Within r2SCAN+rVV10, BaAl2Sb2O7 (R32) is found to have a volume of 16.9 A^3/atom.

Within DFT-r2SCAN, tetragonal perovskite TiSnO3 (P4mm) is found to have a volume of 13.3 A^3/atom.

Hf4ZnIn10Al (P4mm) was studied in r2SCAN+rVV10, where its volume equals 20.8 A^3/atom.

Within DFT-r2SCAN, orthorhombic YbMnO3 is found to have a volume of 10.8 A^3/atom. As measured, YbMnO3 (Pnma) has a volume of 11.02 Å³/atom (diffraction).

Within DFT-r2SCAN, Ba3Zr2O6 (I4/mmm) is found to have a volume of 17.5 A^3/atom.

Ag2W2O7 (P-1) was studied in DFT-r2SCAN, where its volume equals 13.7 A^3/atom. In experiments on it, the volume is 13.88 Å³/atom (diffraction).

Hf2CoCuGe2 (Pmc21) was studied in DFT-r2SCAN, where its volume equals 15.4 A^3/atom.

Within r2SCAN+rVV10, ordered ZnSnSb1.5As0.5 (C2) is found to have a volume of 29.4 A^3/atom.

La2Ti2O7 (P21) was studied in DFT-r2SCAN, where its volume equals 12.7 A^3/atom. Experiment gives La2Ti2O7 (P21) a volume of 12.65 Å³/atom (diffraction).

Within DFT-r2SCAN, CePdCuSi2 (I-4m2) is found to have a volume of 17.1 A^3/atom.

C14 ZrAl2 was studied in DFT-r2SCAN, where its volume equals 17.6 A^3/atom.

Ta6V3Ni3C2 (Imm2) was studied in DFT-r2SCAN, where its volume equals 13.5 A^3/atom.

Sr3In2P4 (Pnnm) was studied in DFT-r2SCAN, where its volume equals 27.1 A^3/atom.

ZrAsTe (Immm) was studied in DFT-r2SCAN, where its volume equals 24.1 A^3/atom.

ordered Cd0.5Zn0.5O (R-3m) was studied in DFT-r2SCAN, where its volume equals 11.3 A^3/atom.

Within DFT-r2SCAN, Cu5Au4Al (P-1) is found to have a volume of 14.2 A^3/atom.

BiTi7Si8O28 (C2) was studied in DFT-HSE06, where its volume equals 11.3 A^3/atom.

Within DFT-HSE06, Sr2Ca(BO3)2 (C2/c) is found to have a volume of 13.1 A^3/atom.

Within DFT-r2SCAN, Cu32H (Pm-3m) (no spin) is found to have a volume of 11.2 A^3/atom.

Within DFT-r2SCAN, FeNi5Al2 (Pbam) is found to have a volume of 11.2 A^3/atom.

CaLu2Se4 (Pnma) was studied in DFT-r2SCAN, where its volume equals 25.8 A^3/atom.

Within r2SCAN+rVV10, Pb4TeBr6 (Imm2) (treated as non-magnetic) is found to have a volume of 30.7 A^3/atom.

CuGePTe (R3m) was studied in r2SCAN+rVV10, where its volume equals 22.8 A^3/atom.

Within r2SCAN+U, kotoite-type Mn3(BO3)2 is found to have a volume of 10.5 A^3/atom. As measured, Mn3(BO3)2 (Pnnm) has a volume of 10.35 Å³/atom (diffraction).

Ti2NbGe2 (P4/mbm) was studied in DFT-r2SCAN, where its volume equals 16.1 A^3/atom.

Within DFT-r2SCAN, Sc4CuS2 (P63/mmc) is found to have a volume of 19.4 A^3/atom.

Within DFT-r2SCAN, Sr12Lu23InO48 (Cm) is found to have a volume of 14.1 A^3/atom.

Cu2SiSe3 (Imm2) was studied in r2SCAN+rVV10, where its volume equals 20.4 A^3/atom.

BaHg3Bi2 (C2/m) was studied in r2SCAN+rVV10, where its volume equals 31.0 A^3/atom.

AcAu3Si (I4mm) was studied in DFT-r2SCAN, where its volume equals 21.9 A^3/atom.

ErNiSi (Pnma) was studied in DFT-r2SCAN, where its volume equals 16.4 A^3/atom.

Mg32WPt16Sn15 (Fmm2) was studied in DFT-r2SCAN, where its volume equals 19.4 A^3/atom.